KNp2Se6 (Immm): calculated and measured properties

Volume
- experiment: 26.72 Å³/atom (296 K, diffraction)
- calculated, r2SCAN: 28.61 Å³/atom
- calculated, SevenNet-l3i5 (machine-learned potential): 27.79 Å³/atom
- calculated, PBEsol: 25.69 Å³/atom
- calculated, r2SCAN+rVV10: 27.85 Å³/atom